DFT results

AgP$_{3}$S$_{6}$ (#13) was studied in r2SCAN+rVV10, where its first-order pressure coefficient of the electronic gap equals -71.3 meV/GPa, its theoretical volume deformation potential of the band gap a$_{V}$ equals 1.29 eV, its theoretical direct-gap volume deformation potential a$_{V}$ equals 1.32 eV and its incompressibility K equals 18.1 GPa.

MgBr2·9H2O (C2/c) was studied in r2SCAN+rVV10, where its first-order pressure coefficient of the electronic gap equals 97.8 meV/GPa, its theoretical volume deformation potential of the band gap a$_{V}$ equals -1.66 eV, its theoretical direct-gap volume deformation potential a$_{V}$ equals -1.52 eV and its incompressibility K equals 16.9 GPa.

ZnIn$_{2}$F$_{4}$ (#11) was studied in r2SCAN+rVV10, where its first-order pressure coefficient of the electronic gap equals -386 meV/GPa, its theoretical volume deformation potential of the band gap a$_{V}$ equals 7.52 eV, its theoretical direct-gap volume deformation potential a$_{V}$ equals 6.32 eV and its incompressibility K equals 19.5 GPa.

CuGeIrS$_{4}$ (#74) was studied in DFT-r2SCAN, where its first-order pressure coefficient of the electronic gap equals 9.2 meV/GPa, its theoretical volume deformation potential of the band gap a$_{V}$ equals -0.99 eV, its theoretical direct-gap volume deformation potential a$_{V}$ equals -1.58 eV and its incompressibility K equals 108 GPa.

pyrochlore bismuth stannate was studied in DFT-r2SCAN, where its first-order pressure coefficient of the electronic gap equals 5.9 meV/GPa, its theoretical volume deformation potential of the band gap a$_{V}$ equals -1.03 eV, its theoretical direct-gap volume deformation potential a$_{V}$ equals -2.00 eV and its incompressibility K equals 176 GPa.

Within DFT-r2SCAN, BaHgO$_{2}$ (#182) is found to have a first-order pressure coefficient of the electronic gap of 23.8 meV/GPa, a theoretical volume deformation potential of the band gap a$_{V}$ of -1.29 eV, a theoretical direct-gap volume deformation potential a$_{V}$ of -1.96 eV and an incompressibility K of 54.3 GPa.

Ca$_{4}$Bi$_{2}$O (#139) was studied in r2SCAN+rVV10, where its first-order pressure coefficient of the electronic gap equals -32.1 meV/GPa, its theoretical volume deformation potential of the band gap a$_{V}$ equals 1.64 eV, its theoretical direct-gap volume deformation potential a$_{V}$ equals 1.18 eV and its incompressibility K equals 51.1 GPa.

Within r2SCAN+U+rVV10, CsMnCl3 (R-3m) is found to have a first-order pressure coefficient of the electronic gap of -48.4 meV/GPa, a theoretical volume deformation potential of the band gap a$_{V}$ of 1.19 eV, a theoretical direct-gap volume deformation potential a$_{V}$ of 1.19 eV, a logarithmic derivative of the magnetic moment with respect to volume of 0.07 and an incompressibility K of 24.6 GPa.

Within r2SCAN+rVV10, Nb3TeI7 (P63mc) is found to have a first-order pressure coefficient of the electronic gap of -4.1 meV/GPa, a theoretical volume deformation potential of the band gap a$_{V}$ of 0.10 eV, a theoretical direct-gap volume deformation potential a$_{V}$ of 0.10 eV and an incompressibility K of 24.6 GPa.

Within r2SCAN+rVV10, ZrSe$_{2}$S (#11) is found to have a first-order pressure coefficient of the electronic gap of -125 meV/GPa, a theoretical volume deformation potential of the band gap a$_{V}$ of 4.12 eV, a theoretical direct-gap volume deformation potential a$_{V}$ of 1.36 eV and an incompressibility K of 32.9 GPa.

Within r2SCAN+rVV10, TlRe3S4Cl2 (P-1) is found to have a first-order pressure coefficient of the electronic gap of -81.4 meV/GPa, a theoretical volume deformation potential of the band gap a$_{V}$ of 1.88 eV, a theoretical direct-gap volume deformation potential a$_{V}$ of 1.86 eV and an incompressibility K of 23.0 GPa.

Li$_{4}$CaAs$_{2}$ (#166) was studied in DFT-r2SCAN, where its first-order pressure coefficient of the electronic gap equals -16.8 meV/GPa, its theoretical volume deformation potential of the band gap a$_{V}$ equals 0.70 eV, its theoretical direct-gap volume deformation potential a$_{V}$ equals -2.55 eV and its incompressibility K equals 41.7 GPa.

C$_{4}$H$_{12}$F$_{3}$FeN$_{2}$O$_{4}$S (#2) was studied in r2SCAN+rVV10, where its first-order pressure coefficient of the electronic gap equals 20.1 meV/GPa, its theoretical volume deformation potential of the band gap a$_{V}$ equals -0.58 eV, its theoretical direct-gap volume deformation potential a$_{V}$ equals -0.59 eV, its logarithmic derivative of the magnetic moment with respect to volume equals 0.01 and its incompressibility K equals 28.6 GPa.

Sr$_{2}$Sb$_{2}$O$_{2}$Se$_{3}$ (#12) was studied in DFT-r2SCAN, where its first-order pressure coefficient of the electronic gap equals -37.9 meV/GPa, its theoretical volume deformation potential of the band gap a$_{V}$ equals 1.53 eV, its theoretical direct-gap volume deformation potential a$_{V}$ equals 0.81 eV and its incompressibility K equals 40.4 GPa.

Within r2SCAN+rVV10, titanium disulfide (#166) is found to have a first-order pressure coefficient of the electronic gap of -89.4 meV/GPa, a theoretical volume deformation potential of the band gap a$_{V}$ of 2.71 eV, a theoretical direct-gap volume deformation potential a$_{V}$ of 0.72 eV and an incompressibility K of 30.3 GPa. Experiment gives TiS2 (P-3m1) a bulk modulus of 45.9 GPa (by x-ray diffraction under pressure).

Ba$_{8}$CoTi$_{3}$Si$_{8}$O$_{32}$ (#75) was studied in r2SCAN+U, where its first-order pressure coefficient of the electronic gap equals 9.0 meV/GPa, its theoretical volume deformation potential of the band gap a$_{V}$ equals -0.74 eV, its logarithmic derivative of the magnetic moment with respect to volume equals 0.02 and its incompressibility K equals 82.5 GPa.

Within r2SCAN+rVV10, C$_{10}$H$_{3}$Br$_{2}$Cl$_{2}$IN$_{2}$ (#1) is found to have a first-order pressure coefficient of the electronic gap of -133 meV/GPa, a theoretical volume deformation potential of the band gap a$_{V}$ of 1.41 eV, a theoretical direct-gap volume deformation potential a$_{V}$ of 1.13 eV and an incompressibility K of 10.6 GPa.

MnBPO$_{4}$(OH)$_{2}$ (#152) was studied in r2SCAN+U, where its first-order pressure coefficient of the electronic gap equals 5.3 meV/GPa, its theoretical volume deformation potential of the band gap a$_{V}$ equals -0.47 eV, its logarithmic derivative of the magnetic moment with respect to volume equals 0.04 and its incompressibility K equals 88.8 GPa.

CaIrTeO$_{6}$ (#163) was studied in DFT-r2SCAN, where its first-order pressure coefficient of the electronic gap equals -5.5 meV/GPa, its theoretical volume deformation potential of the band gap a$_{V}$ equals 0.54 eV, its theoretical direct-gap volume deformation potential a$_{V}$ equals 0.62 eV, its logarithmic derivative of the magnetic moment with respect to volume equals 0.13 and its incompressibility K equals 99.1 GPa.

Sr6Mn5O15 (R32) was studied in r2SCAN+U, where its first-order pressure coefficient of the electronic gap equals 2.6 meV/GPa, its theoretical volume deformation potential of the band gap a$_{V}$ equals -0.28 eV, its theoretical direct-gap volume deformation potential a$_{V}$ equals -0.37 eV, its logarithmic derivative of the magnetic moment with respect to volume equals 0.26 and its incompressibility K equals 110 GPa.

Ag5Fe2F12 (C2/m) was studied in r2SCAN+U, where its first-order pressure coefficient of the electronic gap equals -14.5 meV/GPa, its theoretical volume deformation potential of the band gap a$_{V}$ equals 0.74 eV, its theoretical direct-gap volume deformation potential a$_{V}$ equals 0.45 eV, its logarithmic derivative of the magnetic moment with respect to volume equals 0.08 and its incompressibility K equals 51.1 GPa.

Within DFT-r2SCAN, CaAgBiF6 (P42nm) is found to have a first-order pressure coefficient of the electronic gap of -69.3 meV/GPa, a theoretical volume deformation potential of the band gap a$_{V}$ of 4.00 eV, a theoretical direct-gap volume deformation potential a$_{V}$ of 4.01 eV and an incompressibility K of 57.7 GPa.

Within DFT-r2SCAN, sodium tetrahydroxocuprate(II) (#33) is found to have a first-order pressure coefficient of the electronic gap of -16.2 meV/GPa, a theoretical volume deformation potential of the band gap a$_{V}$ of 0.65 eV, a theoretical direct-gap volume deformation potential a$_{V}$ of 1.71 eV, a logarithmic derivative of the magnetic moment with respect to volume of 0.06 and an incompressibility K of 40.1 GPa.

Within r2SCAN+rVV10, Rb$_{3}$Mg$_{2}$Br$_{2}$Cl$_{5}$ (#139) is found to have a first-order pressure coefficient of the electronic gap of 156 meV/GPa, a theoretical volume deformation potential of the band gap a$_{V}$ of -4.43 eV, a theoretical direct-gap volume deformation potential a$_{V}$ of -4.48 eV and an incompressibility K of 28.3 GPa.

Fe$_{5}$Cr(PO$_{4}$)$_{6}$ (#146) was studied in r2SCAN+U, where its first-order pressure coefficient of the electronic gap equals 14.6 meV/GPa, its theoretical volume deformation potential of the band gap a$_{V}$ equals -2.28 eV, its theoretical direct-gap volume deformation potential a$_{V}$ equals -2.27 eV, its logarithmic derivative of the magnetic moment with respect to volume equals 0.05 and its incompressibility K equals 156 GPa.

Within DFT-r2SCAN, Nd2Si2O7 (P21/c) (remark: 4f levels left out) is found to have a first-order pressure coefficient of the electronic gap of 22.0 meV/GPa, a theoretical volume deformation potential of the band gap a$_{V}$ of -2.35 eV, a theoretical direct-gap volume deformation potential a$_{V}$ of -2.35 eV and an incompressibility K of 107 GPa.

Within DFT-r2SCAN, rutile-type PdF2 (P42/mnm) is found to have a first-order pressure coefficient of the electronic gap of 0.5 meV/GPa, a theoretical volume deformation potential of the band gap a$_{V}$ of -0.05 eV, a theoretical direct-gap volume deformation potential a$_{V}$ of -0.06 eV, a logarithmic derivative of the magnetic moment with respect to volume of 0.19 and an incompressibility K of 104 GPa.

Within DFT-r2SCAN, CaGa$_{2}$As$_{2}$ (#194) is found to have a first-order pressure coefficient of the electronic gap of 17.6 meV/GPa, a theoretical volume deformation potential of the band gap a$_{V}$ of -1.09 eV, a theoretical direct-gap volume deformation potential a$_{V}$ of -5.03 eV and an incompressibility K of 62.1 GPa.

Within r2SCAN+rVV10, Sc$_{2}$OCl$_{2}$ (#12) is found to have a first-order pressure coefficient of the electronic gap of -16.3 meV/GPa, a theoretical volume deformation potential of the band gap a$_{V}$ of 0.52 eV, a theoretical direct-gap volume deformation potential a$_{V}$ of 0.64 eV, a logarithmic derivative of the magnetic moment with respect to volume of 0.05 and an incompressibility K of 32.1 GPa.

Within r2SCAN+rVV10, C$_{2}$H$_{5}$N$_{4}$Cl (#4) is found to have a first-order pressure coefficient of the electronic gap of 0.4 meV/GPa, a theoretical volume deformation potential of the band gap a$_{V}$ of -0.01 eV, a theoretical direct-gap volume deformation potential a$_{V}$ of -0.01 eV and an incompressibility K of 14.6 GPa.

BaAgInTe$_{3}$ (#11) was studied in r2SCAN+rVV10, where its first-order pressure coefficient of the electronic gap equals -5.6 meV/GPa, its theoretical volume deformation potential of the band gap a$_{V}$ equals 0.19 eV and its incompressibility K equals 33.7 GPa.

CsHf$_{2}$(AsO$_{4}$)$_{3}$ (#167) was studied in DFT-r2SCAN, where its first-order pressure coefficient of the electronic gap equals 56.9 meV/GPa, its theoretical volume deformation potential of the band gap a$_{V}$ equals -5.02 eV, its theoretical direct-gap volume deformation potential a$_{V}$ equals -5.02 eV and its incompressibility K equals 88.2 GPa.